First-principles data

BaCu2Sb2 (space group No. 139); r2SCAN+rVV10, from the optical spectrum; free-carrier plasma energy: 3.76 eV
TaWS4 (space group Pm); rev-vdW-DF2; magnetic moment per atom: 0.00 μB per atom
half-Heusler MgPtSb; DFT-r2SCAN; electrical resistivity of a square nanowire 8 nm wide at room temperature (r2SCAN): 23.2 uOhm cm
KAgTe (space group No. 129); r2SCAN+rVV10; crystallographic density D_x: 5.10 g/cm^3; energy above the lowest-energy combination of other phases: 17 meV atom⁻¹
indium(II) telluride (space group No. 160); DFT-HSE06; magnetic moment per atom: 0.00 μB per atom
chalcopyrite manganese germanium phosphide; DFT-r2SCAN; formation energy per atom: -0.27 eV per atom
ScHfN2 (space group No. 166); DFT-r2SCAN; computed band gap: 0.00 eV
Sr2Ca2Pd (space group P4/mmm); DFT-r2SCAN; crystallographic density D_x: 2.98 g/cm^3; energy above the lowest-energy combination of other phases: 41 meV atom⁻¹; cohesive energy per atom: 2.66 eV per atom; DOS(E_F): 0.68 per eV per atom
A15 triniobium germanide (space group No. 223); DFT-r2SCAN (remark: the magnetic order is undecided); maximum on-site magnetic moment: 0.09 μB; magnetisation μ_0M: 0.09 T; magnitude of the spin polarization at the Fermi level: 9 %; energy of the lowest non-ferromagnetic order relative to the ferromagnetic state: 1.5 meV per magnetic atom
LiCaAuSn (space group No. 216); DFT-r2SCAN; formation energy per atom: -0.67 eV per atom
Lu2CI2 (space group No. 164); r2SCAN+rVV10, averaged at 300 K; average effective mass of holes: 0.63 m_e
LiNiSb (space group No. 166); DFT-r2SCAN; crystallographic density D_x: 6.09 g/cm^3; cohesive energy per atom: 3.34 eV per atom; DOS(E_F): 0.412 per eV per atom
K2BeSe2 (space group Ibam); DFT-HSE06; computed band gap: 3.77 eV
lead bromide fluoride (space group No. 187); DFT-r2SCAN; cell volume per atom: 23.3 A^3/atom; vs experimental value: PbBrF (P4/nmm): volume 22.10 Å³/atom (diffraction)
CsNb9Se18 (space group No. 164); DFT-r2SCAN; formation energy per atom: -1.00 eV per atom
PbSi3O8 (space group No. 71); PBE0; computed band gap: 4.85 eV
Be(SeCN)2 (space group No. 43); r2SCAN+rVV10; cell volume per atom: 22.9 A^3/atom
MgHg(SCN)4 (space group No. 2); DFT-r2SCAN; formation energy per atom: -0.03 eV per atom
Sr2Hg2U3O12 (space group No. 12); DFT-r2SCAN; cell volume per atom: 14.4 A^3/atom
Sc3ZrC3 (space group R3c); r2SCAN+rVV10, from the Fermi surface; ⟨ω_p⟩: 2.33 eV
magnesium indium selenide (space group No. 166); DFT-r2SCAN; total (electronic + ionic) dielectric constant: 9.9
Th2RhIrP2 (space group No. 44); DFT-r2SCAN; crystallographic density D_x: 11.38 g/cm^3; energy above the lowest-energy combination of other phases: 4 meV atom⁻¹; cohesive energy per atom: 6.63 eV per atom; DOS(E_F): 0.53 per eV per atom
TlNi2Se3 (space group R-3m); r2SCAN+rVV10; cell volume per atom: 20.9 A^3/atom
CaMgAl (space group No. 74); DFT-r2SCAN; flat-surface absorptance averaged over the solar spectrum: 30 %; −ε_1/ε_2 at 300 nm: 0.90; optical reflectivity at a wavelength of 300 nm: 58 %; daylight transmittance at a film thickness of 10 nm: 33 %